{"compound": "Co7Al", "space_group": "Fm-3m", "system": "+1.6% biaxial strain in the (001) plane", "method": "AM05", "N(E) within ~0.2 eV of E_F [states/eV per atom]": 1.394, "DOS spin polarization near E_F [%]": -71.60, "maximum site-projected spin moment [Bohr magnetons]": 1.773}
{"compound": "orthorhombic magnesium ferrite", "space_group": "#74", "method": "vdW-DF-cx", "remark": "doubtful: it includes the strain energy of another functional's geometry", "formation energy [eV per atom]": -1.89, "observed": "MgFe2O4 (alloy, Fd-3m): formation enthalpy -1441 kJ/mol (298.15 K, assessed experimental thermochemistry)"}
{"compound": "tetragonal MnCoHfSi2", "space_group": "#119", "method": "MACE-MPA-0 (machine-learned potential)", "remark": "doubtful: it relaxed to a cell whose proportions differ from the given one's by over 8%", "V/N [Å^3/atom]": 13.9}
{"compound": "ZnRhTe", "space_group": "F-43m", "system": "+2.4% biaxial strain in the (110) plane, other dimensions held", "method": "vdW-DF2", "N(E) within ~0.2 eV of E_F [states/eV per atom]": 0.664, "average band velocity magnitude at E_F [10⁵ m/s]": 4.793, "strain energy E_s [meV per atom]": 10.31, "average in-plane normal stress (+ tensile, − compressive) [GPa]": 3.066}